We ran Meep, on r²SCAN on ScCoSi [Pnma] and found that its wire-grid extinction ratio at 248 nm is 31.6 dB and its wire-grid transmittance at 248 nm is 45 %.

We ran r²SCAN, intrinsic part, bands filled at 300 K on Ta7B4C4 [Immm] and found that its spin Hall conductivity in r2SCAN with the spin along its own flow is 52 ħ/e S/cm and its spin Hall conductivity in r2SCAN is -484 ħ/e S/cm.

When Y3ThAs4 [Cmmm] is calculated with r2SCAN meta-GGA, the energy of formation is -1.78 eV per atom.

We ran r2SCAN meta-GGA on KAlTe2 [I4/mcm] and found that its lattice thermal conductivity in its best direction at 300 K by the Boltzmann equation in r2SCAN is 3.90 W/(m K).

When K2Si4O9 [P63/m] is calculated with r2SCAN meta-GGA, the net moment is 0.00 μB per atom.

As measured, NbN (hexagonal epsilon, P63/mmc) has a Young's modulus of 510 GPa (ceramic, 300 K, ultrasonic measurements). As measured, NbN (phase not stated) has a shear modulus of 156 GPa (isotropic average). We ran r2SCAN meta-GGA on WC-type NbN [P-6m2] and found that its shear modulus is 226 GPa and its Young's modulus is 553 GPa.

When Zn2OS [I-42d] is calculated with HSE06 hybrid DFT, the net moment is 0.00 μB per atom.

Experiment gives NbB2 (P6/mmm) a work function of 3.65 eV (thermionic emission). When an AlB2-type NbB2(10-11) slab [P6/mmm] is calculated with r2SCAN meta-GGA, the work function is 4.36 eV.